Relaxed structures from a DFT study of interstitial Mo in AlF3 (R-3c)

They can include metastable forms and reference structures, such as a clean host or a free molecule. Learned potentials proposed many of the starting structures, and made any amorphous part.

A periodic cell (Al16F48Mo, charge +4, atomic moments summing to 1.9 μB), relaxed in r2SCAN with forces of up to 0.36 eV/Å left:
65
Lattice="-4.884 -8.4593 0 -9.768 0 0 -4.884 -2.8198 -8.323" pbc="T T T"
Al -14.719 -11.239 -8.303
Al -9.752 -11.202 -8.306
Al -17.083 -7.092 -8.302
Al -12.172 -6.93 -8.28
F -13.627 -7.496 -7.463
F -11.211 -8.149 -7.394
F -9.301 -9.841 -7.292
F -16.087 -8.164 -7.313
F -6.807 -5.662 -7.255
F -11.771 -5.578 -7.264
F -8.849 -3.962 -7.284
F -11.258 -3.09 -7.314
F -6.368 -3.017 -7.266
F -14.196 -9.942 -7.188
F -8.755 -7.324 -7.226
F -13.718 -3.887 -7.241
Al -7.341 -4.214 -6.527
Al -14.661 -8.462 -6.301
Al -9.788 -8.481 -6.286
Al -12.202 -4.148 -6.279
F -14.971 -6.935 -5.341
F -10.857 -9.598 -5.212
F -15.67 -9.442 -5.187
F -8.413 -8.776 -5.165
F -13.226 -8.718 -5.216
F -10.375 -7.129 -5.244
F -13.083 -5.272 -5.186
F -10.707 -4.55 -5.224
F -12.632 -2.804 -5.214
F -8.284 -5.391 -5.086
F -5.985 -4.476 -5.088
F -7.807 -3.023 -5.02
Al -17.108 -9.865 -4.21
Al -10.02 -5.806 -4.216
Al -14.381 -5.746 -4.194
Al -12.241 -9.618 -4.122
Mo -7.355 -4.375 -3.534
F -6.314 -6.059 -3.335
F -3.897 -1.798 -3.152
F -6.931 -8.49 -3.109
F -13.63 -6.827 -3.087
F -8.818 -6.698 -3.142
F -11.296 -5.899 -3.065
F -4.576 -4.297 -3.094
F -9.279 -4.193 -3.136
F -6.417 -2.576 -3.059
F -11.184 -2.474 -3.14
F -8.746 -1.718 -3.121
F -11.674 -8.404 -3.035
Al -7.374 -7.198 -2.061
Al -12.214 -7.03 -1.96
Al -4.74 -2.777 -1.976
Al -9.874 -2.654 -1.972
F -7.608 -5.339 -1.575
F -5.919 -7.281 -1.062
F -8.334 -3.076 -1.081
F -5.302 -1.338 -1.091
F -13.2 -8.16 -1.01
F -10.751 -7.271 -0.991
F -12.73 -5.618 -1.021
F -10.752 -3.884 -1.04
F -5.852 -3.796 -1.014
F -3.353 -3.101 -0.987
F -10.312 -1.295 -0.988
F -8.354 -8.053 -0.944

A periodic cell (Al16F48Mo, charge +2, atomic moments summing to 1.9 μB), relaxed in r2SCAN with forces of up to 0.23 eV/Å left:
65
Lattice="-4.884 -8.4593 0 -9.768 0 0 -4.884 -2.8198 -8.323" pbc="T T T"
F -9.315 -9.863 -7.314
F -16.085 -8.151 -7.316
F -11.192 -8.142 -7.343
F -13.652 -7.383 -7.333
F -8.753 -7.364 -7.253
F -6.79 -5.686 -7.322
F -11.769 -5.626 -7.34
F -8.85 -3.965 -7.324
F -11.219 -3.137 -7.313
F -6.336 -3.043 -7.325
F -14.204 -9.888 -7.248
F -13.666 -3.9 -7.247
Al -7.325 -4.233 -6.605
Al -9.787 -8.487 -6.274
Al -14.66 -8.428 -6.272
Al -12.174 -4.233 -6.274
F -10.837 -9.569 -5.24
F -15.651 -9.471 -5.198
F -8.387 -8.823 -5.199
F -13.229 -8.581 -5.173
F -10.369 -7.167 -5.181
F -15.075 -6.969 -5.248
F -13.023 -5.396 -5.177
F -10.705 -4.603 -5.249
F -12.58 -2.851 -5.2
F -8.423 -5.655 -5.15
F -5.533 -4.464 -5.145
F -8.011 -2.562 -5.145
Al -17.09 -9.868 -4.195
Al -12.262 -9.633 -4.166
Al -9.944 -5.805 -4.17
Al -14.417 -5.709 -4.168
Mo -7.321 -4.229 -4.133
F -6.359 -5.919 -3.217
F -9.271 -4.216 -3.226
F -6.338 -2.551 -3.223
F -11.67 -8.411 -3.072
F -6.947 -8.436 -3.144
F -13.655 -6.836 -3.075
F -11.306 -5.91 -3.085
F -11.156 -2.452 -3.143
F -3.862 -1.8 -3.138
F -8.857 -6.717 -3.03
F -4.394 -4.311 -3.026
F -8.72 -1.654 -3.03
Al -12.21 -7.051 -2.01
Al -7.36 -7.107 -2.044
Al -9.8 -2.758 -2.043
Al -4.81 -2.821 -2.042
F -5.849 -7.385 -1.112
F -7.72 -5.636 -1.097
F -10.793 -3.933 -1.113
F -5.908 -3.864 -1.097
F -8.346 -3.182 -1.096
F -5.332 -1.372 -1.113
F -13.154 -8.19 -1.022
F -8.321 -8.161 -0.988
F -10.753 -7.297 -1.02
F -12.721 -5.664 -1.022
F -3.424 -3.122 -0.976
F -10.235 -1.408 -0.977
Al -14.599 -8.436 -0.019
Al -9.815 -8.425 -0.021
Al -12.211 -4.291 -0.02
Al -7.323 -4.229 -0.015

A periodic cell (Al16F48Mo, charge -2), relaxed in r2SCAN with forces of up to 0.13 eV/Å left:
65
Lattice="-4.884 -8.4593 0 -9.768 0 0 -4.884 -2.8198 -8.323" pbc="T T T"
Al -14.742 -11.196 -8.259
Al -12.202 -7.049 -8.265
Al -7.369 -7.026 -8.251
Al -5.001 -2.909 -8.212
F -8.769 -8.185 -7.609
F -6.348 -5.763 -7.394
F -6.515 -3.427 -7.422
F -13.609 -3.974 -7.325
F -11.297 -3.094 -7.26
F -14.271 -9.768 -7.237
F -16.128 -8.161 -7.237
F -11.253 -8.161 -7.213
F -13.663 -7.321 -7.249
F -8.56 -6.048 -7.175
F -11.745 -5.645 -7.247
F -8.915 -3.734 -7.196
F -9.685 -10.211 -6.897
Al -7.557 -4.743 -6.458
Al -9.769 -8.568 -6.224
Al -14.678 -8.365 -6.187
Al -12.203 -4.246 -6.198
F -10.005 -7.02 -5.383
F -8.288 -8.841 -5.199
F -15.109 -6.982 -5.172
F -13.203 -5.322 -5.197
F -10.752 -4.571 -5.202
F -12.58 -2.825 -5.157
F -7.735 -2.448 -5.221
F -15.62 -9.486 -5.117
F -13.239 -8.576 -5.102
F -5.337 -3.79 -5.12
F -10.761 -9.264 -4.915
Al -9.458 -5.656 -4.331
Al -5.016 -5.406 -4.256
Mo -7.273 -4.274 -4.151
Al -12.262 -9.692 -4.079
Al -12.185 -1.416 -4.118
F -11.103 -6.084 -3.253
F -13.685 -6.615 -3.147
F -11.178 -2.513 -3.106
F -8.792 -1.729 -3.076
F -3.883 -1.715 -3.113
F -6.895 -8.512 -3.015
F -8.822 -6.887 -3
F -9.254 -4.255 -2.969
F -4.385 -4.219 -2.951
F -6.324 -2.405 -3.003
F -11.91 -8.455 -2.893
F -6.351 -6.023 -2.845
Al -12.254 -6.905 -2.115
Al -7.395 -7.105 -1.969
Al -9.764 -2.84 -2.022
Al -4.833 -2.784 -2.01
F -12.507 -5.433 -1.24
F -10.716 -3.953 -1.061
F -3.313 -3.04 -1.109
F -10.156 -1.394 -1.082
F -10.848 -7.322 -0.985
F -5.855 -3.873 -0.957
F -8.283 -3.121 -0.994
F -5.319 -1.38 -0.987
F -8.406 -8.138 -0.948
F -13.349 -7.87 -0.89
F -6.009 -7.421 -0.869
F -7.819 -5.636 -0.943

A periodic cell (Al16F48Mo, charge -2, atomic moments summing to 1.8 μB), relaxed in r2SCAN with forces of up to 0.23 eV/Å left:
65
Lattice="-4.884 -8.4593 0 -9.768 0 0 -4.884 -2.8198 -8.323" pbc="T T T"
Al -14.705 -11.227 -8.255
Al -12.233 -7.066 -8.281
Al -7.376 -7.019 -8.219
Al -4.945 -2.88 -8.227
F -8.878 -8.054 -7.646
F -6.233 -5.669 -7.436
F -13.537 -3.989 -7.413
F -13.676 -7.321 -7.251
F -11.716 -5.656 -7.305
F -6.448 -3.301 -7.328
F -11.247 -3.109 -7.279
F -14.292 -9.779 -7.231
F -11.295 -8.185 -7.229
F -16.16 -8.131 -7.197
F -8.835 -3.768 -7.185
F -9.523 -10.155 -6.986
F -8.354 -6.061 -6.967
Al -7.355 -4.664 -6.453
Al -9.807 -8.571 -6.245
Al -14.683 -8.355 -6.177
Al -12.165 -4.241 -6.241
F -10.078 -7.07 -5.331
F -10.699 -4.607 -5.271
F -4.902 -3.55 -5.264
F -8.333 -8.837 -5.207
F -15.053 -6.939 -5.209
F -13.09 -5.376 -5.248
F -12.409 -2.811 -5.176
F -15.634 -9.433 -5.094
F -13.242 -8.665 -5.132
F -10.847 -9.41 -5.05
F -7.905 -2.646 -4.995
Al -4.983 -5.159 -4.547
Al -9.615 -5.694 -4.23
Al -7.327 -9.852 -4.124
Al -12.29 -9.735 -4.061
Mo -7.34 -4.473 -4.048
F -11.147 -6.054 -3.247
F -13.661 -6.646 -3.135
F -3.908 -1.724 -3.117
F -6.941 -8.487 -3.024
F -11.835 -8.445 -2.97
F -9.489 -4.181 -2.994
F -4.4 -4.218 -2.976
F -11.245 -2.436 -3.041
F -6.35 -2.415 -3.009
F -8.812 -1.666 -2.982
F -8.902 -6.928 -2.935
F -6.483 -6.017 -2.844
Al -12.278 -6.934 -2.118
Al -9.836 -2.799 -1.987
Al -4.857 -2.807 -2.024
Al -7.423 -7.125 -1.94
F -12.489 -5.487 -1.178
F -10.819 -7.364 -1.006
F -10.79 -3.934 -1.042
F -5.919 -3.91 -1.016
F -8.34 -3.158 -1.012
F -3.403 -3.069 -1.015
F -10.224 -1.37 -1.036
F -5.317 -1.408 -0.979
F -8.357 -8.199 -0.909
F -13.309 -7.932 -0.931
F -5.989 -7.405 -0.875
F -7.892 -5.673 -0.91

A periodic cell (Al16F48Mo, charge +6), relaxed in r2SCAN with forces of up to 0.43 eV/Å left:
65
Lattice="-4.884 -8.4593 0 -9.768 0 0 -4.884 -2.8198 -8.323" pbc="T T T"
F -14.202 -9.918 -7.291
F -11.078 -8.189 -7.283
F -16.141 -8.129 -7.293
F -13.622 -7.346 -7.294
F -8.734 -7.18 -7.329
F -11.618 -5.768 -7.332
F -6.913 -5.501 -7.274
F -8.957 -3.982 -7.335
F -11.321 -3.236 -7.273
F -9.278 -10.063 -6.831
F -13.847 -3.87 -6.808
F -6.204 -3.014 -6.803
Al -14.656 -8.464 -6.39
Al -9.656 -8.113 -6.252
Al -11.974 -4.509 -6.25
Al -7.688 -4.295 -6.253
F -15.594 -9.586 -5.264
F -13.215 -8.709 -5.266
F -15.162 -7.093 -5.268
F -10.733 -9.65 -5.163
F -8.277 -8.695 -5.174
F -13.154 -5.42 -5.16
F -12.765 -2.794 -5.153
F -7.896 -2.819 -5.162
Mo -4.893 -2.819 -5.155
F -10.263 -7.015 -5.094
F -8.326 -5.372 -5.087
F -10.718 -4.518 -5.089
F -5.803 -4.48 -5.148
Al -12.579 -9.788 -4.105
Al -16.846 -9.601 -4.103
Al -14.549 -6.004 -4.107
Al -9.768 -5.638 -3.971
F -4.354 -4.017 -3.501
F -6.192 -2.683 -3.514
F -4.113 -1.758 -3.503
F -11.801 -8.604 -3.063
F -8.733 -6.753 -3.065
F -11.253 -5.983 -3.067
F -6.195 -5.924 -3.067
F -9.328 -4.182 -3.062
F -11.325 -2.404 -3.058
F -6.734 -8.34 -3.018
F -13.626 -6.923 -3.015
F -8.961 -1.655 -3.021
Al -12.164 -7.065 -1.989
Al -7.338 -7.006 -1.988
Al -9.809 -2.847 -1.985
Al -4.883 -2.82 -1.915
F -5.892 -3.986 -1.176
F -3.375 -3.106 -1.164
F -5.396 -1.369 -1.171
F -8.304 -8.198 -1.018
F -10.749 -7.331 -1.01
F -12.713 -5.627 -1.022
F -7.815 -5.644 -1.016
F -10.743 -3.941 -1.008
F -8.289 -3.09 -1.022
F -13.141 -8.147 -0.835
F -5.906 -7.314 -0.837
F -10.248 -1.453 -0.831
Al -14.645 -8.453 -0.086
Al -9.817 -8.432 -0.038
Al -7.334 -4.284 -0.042
Al -12.161 -4.205 -0.035

A periodic cell (Al16F48Mo, charge -3, atomic moments summing to 0.9 μB), relaxed in r2SCAN with forces of up to 0.36 eV/Å left:
65
Lattice="-4.884 -8.4593 0 -9.768 0 0 -4.884 -2.8198 -8.323" pbc="T T T"
Al -14.686 -11.228 -8.253
Al -12.232 -7.078 -8.292
Al -7.391 -7.021 -8.232
Al -4.962 -2.892 -8.22
F -8.862 -8.089 -7.65
F -6.335 -5.68 -7.449
F -13.578 -4.021 -7.379
F -11.295 -8.227 -7.269
F -13.678 -7.334 -7.268
F -11.739 -5.698 -7.269
F -6.438 -3.309 -7.305
F -11.263 -3.177 -7.342
F -14.319 -9.773 -7.198
F -16.167 -8.124 -7.187
F -8.842 -3.75 -7.187
F -8.478 -6.044 -7.062
F -9.501 -10.162 -7.007
Al -7.45 -4.73 -6.364
Al -9.812 -8.608 -6.259
Al -12.18 -4.258 -6.235
Al -14.682 -8.315 -6.145
F -10.133 -7.118 -5.374
F -10.749 -4.661 -5.268
F -8.337 -8.85 -5.205
F -15.063 -6.902 -5.214
F -13.195 -5.297 -5.231
F -4.82 -3.297 -5.195
F -12.311 -2.78 -5.222
F -15.611 -9.399 -5.063
F -10.866 -9.425 -5.069
F -13.219 -8.592 -5.109
F -8.031 -2.546 -4.998
Al -5.14 -4.921 -4.657
Al -9.544 -5.764 -4.327
Al -7.308 -9.855 -4.124
Mo -7.478 -4.431 -4.055
Al -12.299 -9.719 -4.046
F -11.082 -6.069 -3.239
F -13.594 -6.802 -3.078
F -11.216 -2.452 -3.053
F -3.887 -1.749 -3.137
F -6.913 -8.523 -3
F -4.393 -4.263 -2.984
F -6.354 -2.44 -3.018
F -11.722 -8.484 -2.941
F -8.899 -7.035 -2.939
F -6.467 -6.025 -2.871
F -9.405 -4.134 -2.927
F -8.79 -1.593 -2.906
Al -12.214 -6.967 -2.108
Al -4.856 -2.838 -2.064
Al -7.404 -7.12 -1.975
Al -9.819 -2.778 -1.964
F -12.458 -5.51 -1.175
F -3.385 -3.1 -1.077
F -10.784 -7.353 -0.984
F -10.774 -3.933 -1.033
F -5.908 -3.901 -1.001
F -8.326 -3.113 -0.963
F -10.262 -1.375 -1.018
F -5.268 -1.41 -1.014
F -8.324 -8.166 -0.88
F -13.265 -7.987 -0.879
F -5.97 -7.399 -0.883
F -7.895 -5.656 -0.947

A periodic cell (Al16F48Mo, charge -1, atomic moments summing to 0.9 μB), relaxed in r2SCAN with forces of up to 0.49 eV/Å left:
65
Lattice="-4.884 -8.4593 0 -9.768 0 0 -4.884 -2.8198 -8.323" pbc="T T T"
Al -14.701 -11.17 -8.282
Al -12.189 -7.023 -8.29
Al -7.395 -7.024 -8.244
Al -4.998 -2.897 -8.189
F -8.75 -8.19 -7.604
F -11.241 -8.165 -7.268
F -13.642 -7.335 -7.276
F -6.425 -5.737 -7.338
F -11.732 -5.631 -7.266
F -13.64 -3.996 -7.268
F -6.497 -3.357 -7.311
F -11.289 -3.075 -7.306
F -14.241 -9.766 -7.229
F -16.114 -8.137 -7.234
F -8.66 -6.048 -7.182
F -8.914 -3.722 -7.224
F -9.614 -10.213 -6.896
Al -7.658 -4.748 -6.472
Al -9.791 -8.575 -6.238
Al -14.663 -8.364 -6.203
Al -12.176 -4.222 -6.233
F -10.097 -7.062 -5.351
F -8.322 -8.815 -5.185
F -15.077 -6.945 -5.18
F -10.738 -4.544 -5.234
F -12.593 -2.823 -5.17
F -15.627 -9.46 -5.131
F -13.242 -8.548 -5.082
F -13.07 -5.352 -5.144
F -7.98 -2.479 -5.088
F -10.842 -9.378 -5.019
F -5.538 -4.355 -5.033
Al -9.575 -5.682 -4.331
Al -17.075 -9.856 -4.138
Al -14.504 -5.609 -4.123
Mo -7.479 -4.318 -4.126
Al -12.294 -9.685 -4.045
F -11.092 -6.056 -3.238
F -6.879 -8.469 -3.05
F -13.619 -6.736 -3.084
F -6.284 -5.983 -3.088
F -11.195 -2.454 -3.091
F -6.319 -2.439 -3.055
F -3.892 -1.724 -3.147
F -8.783 -6.839 -3.017
F -4.388 -4.253 -2.964
F -9.339 -4.124 -3.009
F -8.792 -1.6 -2.951
F -11.783 -8.443 -2.911
Al -7.336 -7.072 -2.015
Al -12.171 -6.953 -2.038
Al -9.8 -2.772 -1.978
Al -4.833 -2.765 -2.026
F -12.502 -5.448 -1.245
F -7.724 -5.579 -1.059
F -3.325 -3.048 -1.121
F -10.768 -7.262 -0.979
F -10.736 -3.913 -1.022
F -5.846 -3.84 -0.985
F -8.3 -3.096 -0.989
F -10.236 -1.369 -1.013
F -5.293 -1.33 -1.035
F -8.337 -8.08 -0.941
F -13.28 -7.927 -0.868
F -5.929 -7.368 -0.933

A periodic cell (Al16F48Mo, charge +1, atomic moments summing to 0.9 μB), relaxed in r2SCAN with forces of up to 0.18 eV/Å left:
65
Lattice="-4.884 -8.4593 0 -9.768 0 0 -4.884 -2.8198 -8.323" pbc="T T T"
F -6.79 -5.684 -7.355
F -6.323 -3.047 -7.351
F -14.205 -9.867 -7.257
F -9.324 -9.865 -7.311
F -16.084 -8.142 -7.316
F -11.2 -8.14 -7.349
F -13.649 -7.376 -7.337
F -8.768 -7.381 -7.262
F -11.763 -5.631 -7.346
F -8.803 -3.954 -7.346
F -13.637 -3.902 -7.262
F -11.194 -3.151 -7.306
Al -7.283 -4.237 -6.553
Al -9.809 -8.488 -6.263
Al -14.652 -8.416 -6.265
Al -12.163 -4.247 -6.266
F -10.868 -9.579 -5.26
F -15.076 -6.957 -5.265
F -10.703 -4.612 -5.253
F -15.658 -9.461 -5.203
F -8.398 -8.828 -5.201
F -13.23 -8.548 -5.158
F -10.404 -7.183 -5.161
F -12.994 -5.42 -5.169
F -5.422 -4.416 -5.151
F -12.575 -2.852 -5.207
F -8.458 -5.751 -5.139
F -8.14 -2.501 -5.099
Al -17.093 -9.867 -4.2
Al -12.288 -9.668 -4.157
Al -9.916 -5.8 -4.157
Al -14.436 -5.684 -4.177
Mo -7.326 -4.237 -4.158
F -6.948 -8.441 -3.153
F -6.322 -5.961 -3.206
F -9.343 -4.22 -3.207
F -6.318 -2.501 -3.206
F -11.683 -8.415 -3.08
F -13.648 -6.817 -3.084
F -11.299 -5.92 -3.083
F -11.169 -2.442 -3.146
F -3.86 -1.795 -3.148
F -8.878 -6.754 -2.995
F -4.374 -4.312 -3.001
F -8.741 -1.6 -2.975
Al -7.344 -7.088 -2.07
Al -9.792 -2.779 -2.07
Al -4.834 -2.815 -2.067
Al -12.207 -7.054 -2.022
F -5.838 -7.393 -1.123
F -7.713 -5.636 -1.092
F -10.807 -3.933 -1.12
F -5.912 -3.86 -1.096
F -8.351 -3.189 -1.091
F -5.316 -1.366 -1.111
F -13.157 -8.179 -1.021
F -8.298 -8.143 -0.989
F -10.755 -7.318 -1.015
F -12.708 -5.668 -1.018
F -3.445 -3.127 -0.986
F -10.227 -1.428 -0.977
Al -14.602 -8.447 -0.022
Al -9.782 -8.431 -0.013
Al -12.221 -4.278 -0.021
Al -7.324 -4.227 -0.026

A periodic cell (Al16F48Mo, charge +3, atomic moments summing to 2.8 μB), relaxed in r2SCAN with forces of up to 0.19 eV/Å left:
65
Lattice="-4.884 -8.4593 0 -9.768 0 0 -4.884 -2.8198 -8.323" pbc="T T T"
Al -12.206 -7.049 -8.314
F -14.19 -9.907 -7.255
F -9.293 -9.859 -7.312
F -16.096 -8.17 -7.315
F -11.184 -8.139 -7.335
F -13.656 -7.392 -7.329
F -8.747 -7.342 -7.262
F -6.806 -5.674 -7.319
F -11.777 -5.617 -7.337
F -8.833 -3.958 -7.324
F -13.691 -3.902 -7.253
F -11.231 -3.118 -7.31
F -6.337 -3.058 -7.322
Al -7.325 -4.23 -6.566
Al -14.675 -8.458 -6.291
Al -9.753 -8.483 -6.29
Al -12.194 -4.207 -6.292
F -10.811 -9.564 -5.233
F -15.648 -9.498 -5.201
F -8.365 -8.802 -5.201
F -13.234 -8.699 -5.218
F -10.268 -7.113 -5.222
F -15.086 -6.993 -5.244
F -13.125 -5.342 -5.228
F -8.278 -5.325 -5.192
F -10.721 -4.586 -5.245
F -5.897 -4.508 -5.189
F -7.793 -2.853 -5.189
F -12.609 -2.846 -5.2
Al -17.091 -9.869 -4.201
Al -12.223 -9.639 -4.182
Al -9.959 -5.768 -4.186
Al -14.441 -5.741 -4.185
Mo -7.323 -4.23 -3.732
F -8.759 -6.653 -3.151
F -4.504 -4.259 -3.152
F -8.712 -1.774 -3.155
F -11.693 -8.406 -3.088
F -6.922 -8.447 -3.137
F -13.64 -6.818 -3.092
F -6.3 -5.956 -3.122
F -11.299 -5.927 -3.101
F -9.333 -4.25 -3.129
F -11.177 -2.469 -3.135
F -6.337 -2.483 -3.126
F -3.869 -1.776 -3.135
Al -7.353 -7.153 -2.018
Al -12.209 -7.049 -2.004
Al -4.776 -2.794 -2.016
Al -9.84 -2.742 -2.016
F -5.859 -7.375 -1.075
F -7.73 -5.625 -1.128
F -10.773 -3.924 -1.066
F -5.908 -3.88 -1.123
F -8.328 -3.18 -1.13
F -5.334 -1.387 -1.077
F -13.16 -8.19 -1.032
F -8.352 -8.173 -1.018
F -10.744 -7.303 -1.036
F -12.717 -5.651 -1.038
F -3.396 -3.142 -1.006
F -10.224 -1.373 -1.006
Al -14.598 -8.422 -0.011
Al -9.824 -8.431 -0.013
Al -12.201 -4.293 -0.012

A periodic cell (Al16F48Mo, charge +5, atomic moments summing to 1 μB), relaxed in r2SCAN with forces of up to 0.42 eV/Å left:
65
Lattice="-4.884 -8.4593 0 -9.768 0 0 -4.884 -2.8198 -8.323" pbc="T T T"
Al -17.07 -7.106 -8.292
Al -9.72 -11.207 -8.246
Al -12.154 -6.888 -8.237
F -13.61 -7.519 -7.483
F -11.204 -8.147 -7.365
F -8.858 -3.953 -7.393
F -11.305 -3.079 -7.392
F -16.083 -8.169 -7.306
F -6.766 -5.645 -7.271
F -14.22 -9.969 -7.19
F -9.26 -9.862 -7.221
F -8.742 -7.326 -7.196
F -11.752 -5.555 -7.218
F -13.762 -3.939 -7.207
F -6.363 -2.972 -7.226
Al -7.369 -4.195 -6.612
Al -14.66 -8.471 -6.31
Al -9.785 -8.491 -6.26
Al -12.224 -4.095 -6.305
F -14.922 -6.908 -5.352
F -8.299 -5.327 -5.261
F -10.699 -4.432 -5.275
F -10.872 -9.635 -5.152
F -15.682 -9.412 -5.164
F -13.228 -8.726 -5.237
F -10.398 -7.122 -5.221
F -12.652 -2.763 -5.246
F -8.44 -8.738 -5.099
F -13.005 -5.246 -5.138
F -6.049 -4.534 -5.013
F -7.863 -3.116 -5.009
Al -10.181 -5.73 -4.294
Al -7.355 -9.863 -4.2
Al -14.313 -5.756 -4.178
Al -12.29 -9.619 -4.12
Mo -7.491 -4.591 -3.6
F -8.621 -6.382 -3.316
F -6.246 -6.107 -3.295
F -9.325 -4.146 -3.201
F -3.927 -1.857 -3.17
F -6.948 -8.488 -3.081
F -13.618 -6.883 -3.081
F -4.508 -4.346 -3.053
F -6.584 -2.95 -3.089
F -11.192 -2.456 -3.118
F -8.759 -1.695 -3.093
F -11.68 -8.449 -3.011
F -11.308 -5.901 -3.049
Al -7.214 -7.223 -1.986
Al -4.703 -2.84 -1.95
Al -12.23 -7.059 -1.935
Al -9.883 -2.612 -1.929
F -7.559 -5.29 -1.66
F -5.309 -1.346 -1.164
F -10.746 -3.891 -1.055
F -13.187 -8.19 -0.969
F -8.38 -7.958 -1.009
F -10.739 -7.24 -1.027
F -5.828 -7.232 -0.983
F -12.74 -5.63 -1.012
F -8.345 -3.067 -1.048
F -3.317 -3.09 -0.959
F -10.349 -1.253 -0.96
F -5.809 -3.795 -0.938
Al -9.862 -8.409 -0.034

A periodic cell (Al16F48Mo, charge -1, atomic moments summing to 1 μB), relaxed in r2SCAN with forces of up to 0.47 eV/Å left:
65
Lattice="-4.884 -8.4593 0 -9.768 0 0 -4.884 -2.8198 -8.323" pbc="T T T"
Al -14.577 -11.22 -8.269
Al -9.733 -11.22 -8.275
Al -17.037 -6.984 -8.293
Al -12.071 -7.066 -8.231
F -14.194 -9.788 -7.279
F -9.207 -9.809 -7.317
F -16.017 -8.068 -7.345
F -13.566 -7.331 -7.264
F -11.7 -5.609 -7.252
F -8.657 -3.855 -7.288
F -13.55 -3.838 -7.283
F -11.13 -3.154 -7.281
F -6.244 -3.11 -7.27
F -11.136 -8.134 -7.205
F -8.688 -7.355 -7.239
F -6.819 -5.618 -7.219
Al -14.639 -8.351 -6.268
Al -12.136 -4.188 -6.213
Al -7.213 -4.198 -6.216
Al -9.717 -8.467 -6.145
F -10.572 -9.539 -5.172
F -15.78 -9.198 -5.2
F -13.263 -8.749 -5.247
F -10.1 -6.991 -5.164
F -15.012 -6.928 -5.236
F -13.155 -5.255 -5.202
F -10.786 -4.665 -5.19
F -5.762 -4.548 -5.186
F -7.369 -2.787 -5.249
F -12.554 -2.747 -5.212
F -8.269 -8.675 -5.128
F -8.252 -5.215 -5.148
F -9.671 -2.635 -5.016
Al -8.409 -1.776 -4.256
Al -7.317 -9.797 -4.138
Al -14.554 -5.597 -4.136
Al -9.7 -5.591 -4.135
F -13.56 -6.701 -3.125
F -8.685 -6.663 -3.085
F -6.221 -5.936 -3.091
F -11.145 -5.842 -3.071
F -11.276 -2.423 -3.055
F -3.855 -1.725 -3.099
F -6.873 -8.427 -3.033
F -11.533 -8.26 -3.012
F -9.335 -4.261 -3.012
F -4.212 -4.281 -3.037
F -6.164 -2.853 -3.005
Al -7.258 -6.996 -2.052
Al -12.112 -6.916 -2.071
Al -9.754 -2.689 -2.125
Mo -7.512 -1.498 -2.101
Al -4.732 -2.873 -2.041
F -13.187 -8.086 -1.066
F -8.291 -8.05 -1.004
F -5.823 -7.322 -1.013
F -12.618 -5.559 -1.025
F -7.643 -5.603 -0.999
F -10.725 -3.806 -1.017
F -3.343 -3.042 -0.966
F -5.257 -1.362 -1.045
F -10.751 -7.288 -0.919
F -5.69 -3.925 -0.88
F -8.209 -3.199 -0.911
F -10.257 -1.372 -0.893

A periodic cell (Al16F48Mo, charge -3, atomic moments summing to 0.9 μB), relaxed in r2SCAN with forces of up to 0.36 eV/Å left:
65
Lattice="-4.884 -8.4593 0 -9.768 0 0 -4.884 -2.8198 -8.323" pbc="T T T"
Al -7.36 -7.073 -8.286
Al -12.242 -7.032 -8.302
F -11.095 -3.233 -7.367
F -13.678 -7.408 -7.254
F -6.926 -5.638 -7.263
F -9.399 -9.864 -7.231
F -14.3 -9.849 -7.189
F -16.125 -8.076 -7.196
F -11.269 -8.105 -7.223
F -8.785 -7.393 -7.217
F -11.79 -5.716 -7.175
F -13.599 -3.964 -7.22
F -8.917 -4.21 -6.991
F -6.507 -3.1 -6.82
Al -12.205 -4.193 -6.292
Al -14.693 -8.465 -6.189
Al -9.842 -8.502 -6.212
Al -7.443 -4.316 -6.038
F -10.935 -9.556 -5.2
F -15.688 -9.527 -5.188
F -8.444 -8.896 -5.244
F -15.038 -7.012 -5.207
F -10.759 -4.634 -5.188
F -12.504 -2.797 -5.232
F -13.275 -8.812 -5.127
F -10.255 -7.109 -5.146
F -13.209 -5.253 -5.093
F -5.949 -4.609 -5.085
F -8.29 -5.521 -5.041
F -7.996 -2.928 -4.975
Al -9.812 -5.692 -4.115
Al -4.89 -5.66 -4.1
Al -7.415 -1.462 -4.102
Al -2.492 -1.405 -4.06
F -7.003 -8.147 -3.624
F -4.272 -2.007 -3.577
F -10.988 -2.696 -3.37
F -13.601 -6.771 -3.156
F -11.774 -8.499 -3.102
F -11.269 -5.964 -3.123
F -6.372 -5.936 -3.122
F -9.268 -4.326 -3.07
F -6.493 -2.595 -3.079
F -8.935 -6.766 -3.013
F -4.482 -4.31 -3.023
F -8.796 -1.682 -2.998
F -2.666 -1.44 -2.259
Al -12.177 -7.084 -2.058
Al -7.391 -7.076 -2.051
Al -9.778 -2.908 -2.078
Al -4.939 -2.826 -2.134
F -5.273 -1.371 -1.206
F -13.28 -8.045 -1.07
F -10.745 -7.409 -1.066
F -7.798 -5.493 -1.106
F -10.82 -4.021 -1.067
F -5.013 -5.853 -1.042
F -12.461 -5.698 -0.971
F -5.973 -3.693 -0.965
F -3.541 -3.273 -1.004
F -8.357 -3.158 -1.008
F -10.244 -1.738 -0.927
Al -5.171 -7.459 -0.546
Mo -2.174 -0.435 -0.54
Al -9.534 -8.425 -0.084
